First-principles data

1. orthorhombic Na2TiO3 (sodium titanium oxide) (Cmc2_1): HSE06 volume per atom 14.7 Å^3/atom
2. rhombohedral TlBiCdSe3 (thallium bismuth cadmium selenide) (R3m): r2SCAN+rVV10 modulus of elasticity in shear 14 GPa, Young's modulus of elasticity 37 GPa
3. tetragonal Pt-Au compound Pt3Au (I4/mmm): r²SCAN net magnetic moment μ 0.00 μ_B/atom
4. CoF3 (I4/m): r2SCAN+U volume per atom 13.3 Å^3/atom; vs expt.: CoF3 (R-3c): volume 12.09 Å³/atom (diffraction)